[mBJ] beta-ruthenium tetraphosphide in P-1: theoretical Eg (mBJ) = 1.48 eV [observed: band gap 0.64 eV (h, triclinic, powder, 400 to 550 K, thermal gap, twice the resistivity activation energy, resistivity vs temperature)]
[r2SCAN meta-GGA] triclinic Mo2Fe2La3O12 in P1: formation energy from the elements = -2.67 eV/atom
[r²SCAN+rVV10] monoclinic Na3TeF7 in Cm: ρ = 3.57 g/cc, formation energy ΔEcp relative to the most competing phases = 44 meV/atom, cohesive energy Ec = 3.76 eV/atom
[r2SCAN meta-GGA] tetragonal Ir2EuGeAs in P4/nmm: formation energy from the elements = -0.72 eV/atom
[RPBE against the same mixture] MnHf3N3 in P4/mmm, compare: mixture: RPBE energy relative to the mixture of competing phases = -4 meV/atom
[r²SCAN+rVV10] monoclinic strontium bromide iodide in P2_1/c: theoretical Eg = 4.50 eV [observed: SrIBr (Pnma): optical gap 5.7 eV (78 K)]
[r2SCAN meta-GGA] CsCr2F6 in Imma: energetic preference for ferromagnetism over the lowest-lying alternative ordering = 6.9 meV per magnetic atom
[r2SCAN meta-GGA] rhombohedral KNaB2H8 in R-3m: V/N = 10.2 Å3/atom